| Compound | Space group | Case | Method | Remark | Result | measured |
|---|---|---|---|---|---|---|
| Ti4AuC2As | P-6m2 | +4.5% uniaxial strain along [11-20], other dimensions held | r²SCAN | - | density of states within about 0.2 eV of the Fermi energy 0.696 states/eV per atom; energy difference ΔE with respect to the unstrained lattice 20.60 meV/atom; uniaxial stress (+ tensile, − compressive) 10.61 GPa | - |
| lead orthogermanate | I4/mmm | - | HSE06+BSE | - | 589 nm reflectivity 21.77 %; refractive index at 589 nm 2.749 | - |
| Ta4Ir5P5 | I-4 | pressurized to 4 GPa | r²SCAN | doubtful | harmonic mean of the directional hole effective masses 2.319 m_e | - |
| MgCd3Se3Te | Pmm2 | +1% equibiaxial strain in (001) | PET-OMAD-S (machine-learned potential) | - | energy difference ΔE with respect to the unstrained lattice 1.498 meV/atom; average in-plane stress (σxx + σyy)/2 (tensile > 0) 1.039 GPa | - |
| ordered GaSe0.5S0.5 | R3m | - | LDA | - | cell volume per atom 22.1 A^3/atom | - |
| CaLiBi | P6_3/mmc | - | rev-vdW-DF2 | - | K0 33 GPa | - |
| Hf6RhPb2 | P-62m | +1% uniaxial strain along [0001] | r²SCAN | doubtful | energy difference ΔE with respect to the unstrained lattice 0.734 meV/atom | - |
| Zr3Pt2Ni | P2_1/m | - | r²SCAN | - | density of states within about 0.4 eV of the Fermi energy 0.688 states/eV per atom | - |
| CoPt3 | Pm-3m | +2% biaxial strain in the (110) plane | PET-OMat-S (machine-learned potential) | - | energy difference ΔE with respect to the unstrained lattice 12.60 meV/atom; average in-plane stress (σxx + σyy)/2 (tensile > 0) 6.904 GPa | - |
| dolomite CaMgC2O6 | - | +1.6% strain applied along the [11-20] axis | r²SCAN | - | cell volume per atom 10.7 A^3/atom | unstrained CaMgC2O6 (R-3): volume = 10.65 Å³/atom (diffraction) |
| sodium chromate(VI) | R-3 | - | r²SCAN | without LO-TO splitting | highest optical phonon frequency at Γ 972 cm^-1 | - |
| Na2MnSiSe4 | P-4 | - | TASK | - | net magnetization 0.00 μB per atom | - |
| CuSbS | Pmn2_1 | at the lattice parameters of CuSbSe | r²SCAN-L | - | density of states within about 0.2 eV of the Fermi energy 0.365 states/eV per atom | - |
| CoPtAl2 | P21 | - | HISS | - | density of states within about 0.4 eV of the Fermi energy 0.151 states/eV per atom; DOS spin polarization near EF -33.89 %; largest local magnetic moment (spin contribution) 1.562 Bohr magnetons | - |
| Hg2Sn2AsSb3 | Amm2 | - | SevenNet-l3i5 (machine-learned potential) | - | max. Γ phonon freq. (computed cell) 202.7 cm^-1; configurational energy (C2 ordering taken as zero) 19.63 meV/atom | - |
| ZnIrF6 | P-31c | - | r²SCAN | - | polycrystalline shear modulus in the Voigt-Reuss-Hill approximation 21.94 GPa; aggregate Young's modulus Y (VRH) 57.17 GPa; stiffness matrix element C11 63.06 GPa; stiffness matrix element C12 31.73 GPa; stiffness matrix element C13 40.07 GPa; stiffness matrix element C33 100.7 GPa | - |
| HfFe4Zr | F-43m | +2% uniaxial strain along [001], other dimensions held | GGA-PBEsol | - | average nearest-neighbour interatomic distance 2.576 angstrom; shortest Hf nearest-neighbour distance 2.862 angstrom; distance from Hf to its farthest first-shell neighbor 3.005 angstrom | - |
| Fe5Si | P-3m1 | +1% biaxial strain in the (0001) plane | r²SCAN+rVV10 | - | density of states within about 0.2 eV of the Fermi energy 0.631 states/eV per atom; DOS spin polarization near EF -45.34 %; largest local magnetic moment (spin contribution) 2.682 Bohr magnetons | - |
| Na2GaH5 | P4/mmm | - | r²SCAN | - | harmonic mean of the directional hole effective masses 0.754 m_e | - |
| B1 gallium mononitride | - | - | SG4 | - | cell volume per atom 9.4 A^3/atom | GaN (P63mc): volume = 11.52 Å³/atom (diffraction) |
| RhLiZnGa | Pm | +0.75% strain applied along the [001] axis | r²SCAN | - | lattice parameter along the a axis 4.933 angstrom; unit cell dimension b 4.192 angstrom; c lattice constant 5.359 angstrom; theoretical density 7.396 g cm⁻³; average nearest-neighbour interatomic distance 2.472 angstrom; shortest Rh nearest-neighbour distance 2.506 angstrom | - |
| RbSnBi | P6_3mc | - | N12 | - | K0 18 GPa | - |
| USb | Fm-3m | - | MS0 | - | computed Eg 0.00 eV | band gap = 0 eV (NaCl type, metallic, no gap) |
| La3NbO7 | Pnma | - | HSE | - | lattice parameter along the a axis 7.741 angstrom; unit cell dimension b 11.10 angstrom; c lattice constant 7.737 angstrom; theoretical density 6.209 g cm⁻³; average nearest-neighbour interatomic distance 2.150 angstrom | a = 7.747, b = 11.149, c = 7.611 Å (diffraction, on the paper's own axes) |
| LaOs2Zn2C | P4/mmm | - | r²SCAN | - | K0 175 GPa | - |
| Li3Sc3Pd2PtSi3 | Imm2 | - | GGA-PBEsol | - | computed lowest direct bandgap 0.967 eV | - |
| MnHfF6 | Fm-3m | spins parallel | GGA-PBEsol | - | cell volume per atom 17.1 A^3/atom | - |
| delafossite silver aluminium oxide | R-3m | -0.75% strain applied along the [11-20] axis | WC | - | effective mass of electrons 0.48 m_e | - |
| TaIrSi | Pnma | - | HSE12s | - | cell volume per atom 14.5 A^3/atom | volume = 14.64 Å³/atom (diffraction) |
| PdCu4 | Immm | - | r²SCAN | - | Debye temperature from elastic constants 329.4 K | - |
| C10CdMn2O10 | P-1 | - | r²SCAN+rVV10 | - | cell volume per atom 14.4 A^3/atom | - |
| FeI3 | P-31m | - | PBEsol+SOC | - | largest local magnetic moment (spin contribution) 3.456 Bohr magnetons; maximum on-site orbital magnetic moment (absolute value) 0.150 Bohr magnetons | - |